1. orthorhombic ordered GaP0.25As0.5Sb0.25 in Amm2, orthorhombic: PET-OMAD-S+D3(BJ) (machine-learned potential) mean atomic volume 22.7 Å³/atom
2. trigonal Au2Ni2Pd2InGe in P3m1, trigonal, superlattice period 2 + 2: DFT-PBEsol mean atomic volume 15.2 Å³/atom
3. triclinic ordered GaAlSe1.5S1.5 in P1, triclinic, superlattice period 2 + 2: DFT-PBE mean atomic volume 24.5 Å³/atom
4. tetragonal ordered Pt3Sb0.5As0.5 in I4mm, tetragonal, superlattice period 1 + 1: PET-OMat-S (machine-learned potential) mean atomic volume 16.8 Å³/atom
5. NaAgAu2O2 in Cmme, 1 + 1 superlattice: SevenNet-l3i5 (machine-learned potential) mean atomic volume 19.0 Å³/atom
6. hexagonal NbWSe2S2 in P-6m2, hexagonal, superlattice period 2 + 2: GFN1-xTB (tight binding) mean atomic volume 17.3 Å³/atom
7. CoPtNi4Cu2 in P3m1, 2 + 2 superlattice: PET-OMat-S (machine-learned potential) mean atomic volume 11.9 Å³/atom
8. A15 InNb3: PET-MAD-S 1.6 (machine-learned potential) mean atomic volume 18.8 Å³/atom; vs lab value: volume 18.64 Å³/atom (diffraction)
9. HfTiSi2O8 in Cmmm, 1 + 1 superlattice: AM05 mean atomic volume 9.6 Å³/atom
10. monoclinic MgZnPI in Pm, monoclinic, superlattice period 1 + 1: DFT-PBEsol mean atomic volume 27.3 Å³/atom
11. AgAu in P4/nmm, 2 + 2 superlattice: DFT-PBEsol mean atomic volume 16.8 Å³/atom
12. tetragonal GeSi2 in I4_1/amd, tetragonal: PET-OMat-S (machine-learned potential) mean atomic volume 21.4 Å³/atom